Computed values

Compound & Space group & System & Theory & Remark & Result & measured \\
\hline
fcc silver & - & - & PBE & - & density of states at the Fermi energy 0.275 states/eV per atom; average v$_F$ 14.21 10⁵ m/s; G$_{VRH}$ 25.19 GPa; E$_{VRH}$ 68.78 GPa; elastic constant C$_{11}$ 99.85 GPa; elastic constant C$_{12}$ 77.84 GPa & shear modulus 30.3 GPa (293 K, isotropic aggregate), Young's modulus 82.7 GPa (293 K, isotropic aggregate), C11 124 GPa (single crystal, 300 K), C12 89.4 GPa (single crystal) \\
rhombohedral BiKO$_2$ & No. 166 & - & PW91 & doubtful: it includes the strain energy of another functional's geometry & formation energy -1.35 eV/atom & - \\
GeSb$_2$S$_4$ & - & two-dimensional (2D) nanosheet, biaxial strain ε$_∥$ = -0.5% & optB88-vdW & doubtful & electron affinity χ 4.93 eV & - \\
MnFeAs & P-62m & - & r2SCAN & - & lattice constant a 6.393 angstrom; cell parameter along the c axis 3.332 angstrom; crystallographic density D$_x$ 7.844 g/cm^3; average distance from each atom to its closest neighbor 2.429 angstrom & a = 6.263, c = 3.544 Å (diffraction) \\
orthorhombic zinc metastannate & No. 62 & - & rigid-ion Morse (force field) & - & atomic volume 11.0 Å3/atom & - \\
CaH$_2$O$_2$ & - & two-dimensional (2D) nanosheet & HSE06 & - & computed minimum direct band gap 5.059 eV & - \\
Hf5AlSiC3 & R3m & -1% biaxial strain in the (0001) plane & PBEsol & - & atomic volume 14.9 Å3/atom & - \\
trigonal BAlN$_2$ & No. 156 & - & PET-MAD-S 1.6 (machine-learned potential) & - & atomic volume 8.2 Å3/atom & - \\
L10 PdCo & - & - & WC & doubtful: it includes the strain energy of another functional's geometry & energy per atom referenced to the R$\bar{3}$m atomic arrangement -23.43 meV/atom & - \\
Si4Ge3C & P-43m & +1.5% biaxial strain in the (001) plane & GFN1-xTB (tight binding) & - & computed band gap 0.00 eV & - \\
rhombohedral InSc$_4$Y$_2$N$_7$ & No. 160 & - & PET-MAD-S 1.6 (machine-learned potential) & - & bulk modulus B$_0$ 175 GPa & - \\
TaTiS$_2$Te$_2$ & - & two-dimensional (2D) nanosheet, biaxial strain ε$_∥$ = +1% & PBEsol & - & average distance from each atom to its closest neighbor 2.543 angstrom; height difference Δz between the highest and lowest atoms 3.759 angstrom; minimum distance from Ta to its nearest neighbors 2.456 angstrom; d$_{max}$ from Ta to its first coordination shell 2.456 angstrom & - \\
monoclinic GaScO$_3$ & No. 12 & at the lattice parameters of InGaO$_3$ & PBEsol & - & average distance from each atom to its closest neighbor 1.913 angstrom; average nearest-neighbor distance at the 6-coordinate Sc site 2.150 angstrom & - \\
monoclinic AgAuNiPd & No. 8 & - & LDA & - & computed band gap 0.00 eV & - \\
trigonal TiSiC$_2$ & No. 156 & - & PET-OMAD-S (machine-learned potential) & - & atomic volume 11.6 Å3/atom & - \\
monoclinic AlAgSSe & No. 9 & (010) in-plane biaxial strain of +1.5% & PBEsol+D3(BJ) & - & hole eff. mass (directional harmonic avg.) 0.499 m₀ & - \\
monoclinic AlMgPO$_5$ & No. 14 & applied [010]–[001] shear of +1.12% & r2SCAN & - & strain energy E$_s$ 0.238 meV/atom; shear stress σ$_s$ 0.547 GPa & - \\
MgAl2O4 spinel & Fd-3m & - & PET-OMat-S (machine-learned potential) & - & atomic volume 9.7 Å3/atom & volume 9.42 Å³/atom (diffraction) \\
monoclinic AlCd$_2$Ni & No. 6 & - & PBE & - & density of states N(E) averaged over approximately E$_F$ ± 0.2 eV 0.417 states/eV per atom & - \\
orthorhombic Mo$_2$W$_2$Nb & No. 42 & (001) in-plane biaxial strain of +0.75% & PBE & - & density of states N(E) averaged over approximately E$_F$ ± 0.2 eV 0.494 states/eV per atom; strain energy E$_s$ 2.312 meV/atom; average in-plane stress (tensile positive) 3.043 GPa & - \\
chalcopyrite cadmium silicon phosphide & - & - & r2SCAN & - & atomic volume 21.2 Å3/atom & - \\
Cr2SbTe & P-6m2 & -2.4% biaxial strain in the (0001) plane & HSE06 & - & computed band gap 0.00 eV & - \\
cubic GeC$_7$ & No. 215 & - & PBE & - & bulk modulus B$_0$ 319 GPa & - \\
rhombohedral ordered In$_{0.2}$Ga$_{0.6}$Al$_{0.2}$P & No. 160 & (0001) in-plane biaxial strain of +0.75% & r2SCAN & - & hole eff. mass (directional harmonic avg.) 0.298 m₀; strain energy E$_s$ 1.376 meV/atom; average in-plane stress (tensile positive) 1.361 GPa & - \\